First-principles data

- C$_6$N$_6$O$_3$ (P2$_1$/c), pressure: 6 GPa: HSE06+D3(BJ) calculated bandgap 4.83 eV
- V$_5$W$_3$Pd$_4$ (I4mm), I4mm-type order, 33% pairs of dissimilar atoms: optB88-vdW calculated bandgap 0.00 eV
- CsCl-type cesium bromide, biaxially strained by -2.4% in the (110) plane: HSE calculated bandgap 5.57 eV [observed: unstrained CsBr (CsCl type, Pm-3m): band gap = 7.3 eV (mostly low-temperature values)]
- Mg3PbH2 (Cmcm): HSE calculated bandgap 0.00 eV
- Pb4CdSe5 (I4/mmm): TM calculated bandgap 0.49 eV
- platinum (Pt) (R$\bar{3}$m), biaxially strained by +2% in the (0001) plane: HSE calculated bandgap 0.00 eV [observed: unstrained Pt (Fm-3m): band gap = 0 eV (a metal, no gap)]
- Bi$_2$Si$_3$O$_9$ (P6$_3$/m), pressure: 8 GPa: HSE calculated bandgap 4.96 eV
- Au$_7$Pd$_2$In$_2$ (Immm): r²SCAN calculated bandgap 0.00 eV
- Mg$_2$AgAlS$_4$ (Ama2): LDA calculated bandgap 1.38 eV
- Pt$_7$NiGe$_4$ (C2/m): HSE03 calculated bandgap 0.00 eV
- D019 trititanium aluminide, biaxially strained by -1.2% in the (10$\bar{1}$0) plane: HISS calculated bandgap 0.00 eV [observed: unstrained Ti3Al (P63/mmc): band gap = 0 eV (metallic, no gap)]
- Au$_2$SiSe$_3$ (Cmc2$_1$), lattice parameters set to Ag$_2$SiSe$_3$ values: B1WC calculated bandgap 2.29 eV
- MnFe$_3$PtNi$_3$ (Cm), under +1.2% shear between [010] and [001]: HSE (remark: not the ground state) calculated bandgap 0.00 eV
- AgHgF$_5$ (Immm): HSE calculated bandgap 0.00 eV
- TiNb2 (Cmcm): GGA-PBEsol calculated bandgap 0.00 eV
- Cs3MoO3H3 (R3), -1% uniaxial strain along [1-100]: HSE calculated bandgap 4.12 eV